{"formula": "InGa2AlSb4", "sg": "Cm", "xc": "LDA", "remark": "without LO-TO splitting", "ω_max(Γ) [1/cm]": 317}
{"formula": "CuAl7", "sg": "C2/m", "case": "-3.6% biaxial strain in the (001) plane", "xc": "r2SCAN", "lattice parameter a [Å]": 9.304, "length of lattice vector b [Å]": 5.386, "length of lattice vector c [Å]": 4.943, "crystallographic density D_x [g cm⁻³]": 3.574, "mean nearest-neighbour distance [Å]": 2.682, "shortest center-to-vertex distance in the Al coordination polyhedron [Å]": 2.676}
{"formula": "Sr2Pd2In", "sg": "C2/c", "case": "(100) biaxial strain, ε = +4.5%", "xc": "PBEsol", "theoretical bandgap [eV]": 0.00}
{"formula": "SrGdFe4O7", "sg": "P21", "xc": "PBE+U", "lattice parameter a [Å]": 6.300, "length of lattice vector b [Å]": 9.203, "length of lattice vector c [Å]": 6.349, "lattice parameter β (conventional cell) [°]": 91.40}
{"formula": "C3Si", "sg": "P-4m2", "xc": "GW (G0W0@PBE)", "theoretical lowest direct band-gap energy E_dir [eV]": 2.856}
{"formula": "In2AlN2As", "sg": "Pm", "xc": "PET-OMat-S (machine-learned potential)", "Hill shear modulus [GPa]": 35.29, "Hill Young's modulus E_H [GPa]": 93.07}
{"formula": "Ru3RhAl4", "sg": "Im-3m", "xc": "r2SCAN", "remark": "doubtful", "D(E) averaged from about 0.4 eV below to about 0.4 eV above E_F [states/eV per atom]": 0.597}
{"formula": "europium(II) telluride (EuTe)", "sg": "Fm-3m", "xc": "r2SCAN+rVV10", "cell volume per atom [A^3/atom]": 34.2, "measured": "volume = 35.68 Å³/atom (diffraction)"}
{"formula": "1T-TiTe2", "sg": "P-3m1", "case": "+2.4% uniaxial strain along [1-100], other dimensions held", "xc": "PBE+D3(BJ)", "mean nearest-neighbour distance [Å]": 2.753, "shortest center-to-vertex distance in the Ti coordination polyhedron [Å]": 2.753, "longest Ti bond length in the first coordination shell [Å]": 2.770}
{"formula": "fluorite-type PtIn2", "xc": "PBE", "lattice parameter a [Å]": 6.460, "crystallographic density D_x [g cm⁻³]": 10.46, "mean nearest-neighbour distance [Å]": 2.797, "measured": "a = 6.36 Å (CaF2 type), density = 10.94 g/cm³ (damiaoite)"}
{"formula": "Ba2FeSnO6", "sg": "P4/mmm", "xc": "MACE-MPA-0 (machine-learned potential)", "remark": "without LO-TO splitting", "ω_max(Γ) [1/cm]": 613}
{"formula": "wurtzite InAs", "sg": "P63mc", "case": "-1.5% biaxial strain in the (0001) plane", "xc": "PET-OMAD-S (machine-learned potential)", "cell volume per atom [A^3/atom]": 27.7, "measured": "unstrained InAs (F-43m): volume = 27.79 Å³/atom (diffraction)"}
{"formula": "silicon diselenide (SiSe2)", "sg": "C2", "xc": "PBEsol", "CBM effective mass [m_0]": 0.47}
{"formula": "CsLuC2O6", "sg": "C2/c", "case": "+1% uniaxial strain along [100]", "xc": "PBEsol", "remark": "doubtful", "harmonic mean of the directional hole effective masses [m_0]": 2.607}
{"formula": "CdGe2I6", "sg": "P-3m1", "case": "+1.5% shear, axes [11-20] and [1-100]", "xc": "LDA", "harmonic mean of the directional hole effective masses [m_0]": 0.930, "energy relative to the unstrained structure [meV atom⁻¹]": 0.379, "tangential stress [GPa]": 0.240}
{"formula": "Ga2AlAs3", "sg": "P3m1", "xc": "GW (G0W0@PBE)", "theoretical lowest direct band-gap energy E_dir [eV]": 0.936}
{"formula": "Sc2InAlO6", "sg": "R3", "xc": "r2SCAN", "C33 [GPa]": 282.3, "C44 [GPa]": 86.72, "ν_VRH": 0.306, "longitudinal sound velocity v_l (polycrystalline) [km s⁻¹]": 7.997, "shear sound speed (polycrystalline) [km s⁻¹]": 4.229, "Θ_D (elastic) [K]": 631.3}
{"formula": "Tl2Ga2SeTe3", "sg": "Cmcm", "xc": "PBEsol", "theoretical bandgap [eV]": 0.33}
{"formula": "ordered NiIn1.5Al0.5", "sg": "Cmmm", "xc": "PET-OMat-S (machine-learned potential)", "remark": "without LO-TO splitting", "ω_max(Γ) [1/cm]": 248}
{"formula": "GeSi2", "sg": "Imma", "xc": "LDA", "remark": "doubtful", "CBM effective mass [m_0]": 0.33}
{"formula": "LiScMn2O4", "sg": "P4/mmm", "case": "in the LiScFe2O4 lattice", "xc": "PBE", "mean nearest-neighbour distance [Å]": 2.005, "average nearest-neighbor distance at the 4-coordinate Mn site [Å]": 1.883}
{"formula": "ordered CsCl0.75Br0.25", "sg": "Pmmm", "xc": "PBE", "cell volume per atom [A^3/atom]": 38.4}
{"formula": "Ti6CN5", "sg": "P2/m", "xc": "LDA", "D(E) averaged from about 0.4 eV below to about 0.4 eV above E_F [states/eV per atom]": 0.375}
{"formula": "NaSr2AsCl2", "sg": "P-6m2", "xc": "r2SCAN", "theoretical bandgap [eV]": 0.51}
{"formula": "ordered In0.5Ga0.5S", "sg": "P63mc", "xc": "optB88-vdW", "cell volume per atom [A^3/atom]": 24.7}
{"formula": "carbon dioxide (CO2)", "sg": "P42/mnm", "xc": "PET-OMat-S (machine-learned potential)", "energy per atom referenced to the P41212 structure [meV atom⁻¹]": 900.5}
{"formula": "MnV", "sg": "Pm-3m", "xc": "PBEsol", "mean nearest-neighbour distance [Å]": 2.465, "lattice parameter a [Å]": 2.846, "average nearest-neighbor distance at the 8-coordinate V site [Å]": 2.465, "measured": "a = 2.9 Å (diffraction)"}
{"formula": "Nb2IrCo5", "sg": "Amm2", "xc": "LDA", "formation energy per atom [eV per atom]": -0.30}
{"formula": "beta-silicon nitride", "sg": "P63/m", "case": "+1.6% strain applied along the [0001] axis", "xc": "PBE", "theoretical bandgap [eV]": 3.90, "measured": "unstrained Si3N4 (amorphous): band gap = 5.0 eV (approximate value)"}
{"formula": "Ni2CuSn", "sg": "F-43m", "xc": "r2SCAN", "formation energy per atom [eV per atom]": -0.02}
{"formula": "gallium(II) selenide (GaSe)", "sg": "C2/m", "xc": "r2SCAN+D3(BJ)", "min. optical phonon freq. at Γ (imag. as negative) [1/cm]": 97.12}
{"formula": "TiMo", "sg": "Cmmm", "case": "-0.5% biaxial strain in the (001) plane", "xc": "SCAN", "D(E) averaged from about 0.2 eV below to about 0.2 eV above E_F [states/eV per atom]": 1.167, "mean Fermi velocity ⟨v_F⟩ [10⁵ m/s]": 4.484}